Calculated properties

compound	space group	system	theory	remark	result	expt.
Ba2CuInO3Te(101) surface	P4/nmm	-	HSE06, as a correction to r²SCAN+rVV10	about 0.7 eV less on a face of like energy	IP_HSE06 3.83 eV; HSE06 electron affinity of the most stable surface 2.98 eV	-
boron antimonide	F-43m	-	r²SCAN+rVV10	-	net spin moment 0.00 Bohr magnetons per atom	-
SrCaCeIrO6	P21	-	r²SCAN+U	-	maximum local magnetic moment 0.48 Bohr magnetons; magnetization 0.09 T; E(lowest non-FM order) − E(FM) 5 meV per magnetic atom	-
iron diboride	P63/mmc	-	r2SCAN meta-GGA	-	cell volume per atom 7.6 A^3/atom	FeB2 (P6/mmm): volume = 8.12 Å³/atom (diffraction)
Cs10Ag5MnTa4Te20	Fdd2	-	r²SCAN+rVV10	-	mass density 5.38 g cm⁻³; E_compound − E_competing phases 44 meV/atom; cohesive energy E_c 3.52 eV/atom; DOS at E_F 0.00 per eV per atom	-
GdBi18Sb5Se36	Pm	-	r²SCAN+rVV10	-	K_0 31 GPa	-
In7Ga8Al16IrO48	P2	-	HSE06 hybrid DFT	-	calculated energy gap 2.61 eV	-
zirconium zinc antimonide (Zr5ZnSb2)	Cmcm	-	r²SCAN+rVV10	-	average energy of a set of vacancies 2.11 eV	-
In2Ga3Sb3As2	Imm2	neutral In vacancy	r²SCAN+rVV10	-	M_tot(with vacancy) − M_tot(pristine) 0.00 Bohr magnetons	-
CsNaMnAs2O6	Pc	-	r²SCAN+U	-	mass density 3.43 g cm⁻³; E_compound − E_competing phases 103 meV/atom	-
Cs20BiAs3S16F8	Amm2	-	HSEsol	-	calculated energy gap 2.37 eV	-
copper tantalum oxide (Cu9Ta8O24)	C2/m	(112) facet	r2SCAN meta-GGA	-	surface formation energy 0.79 J/m²	-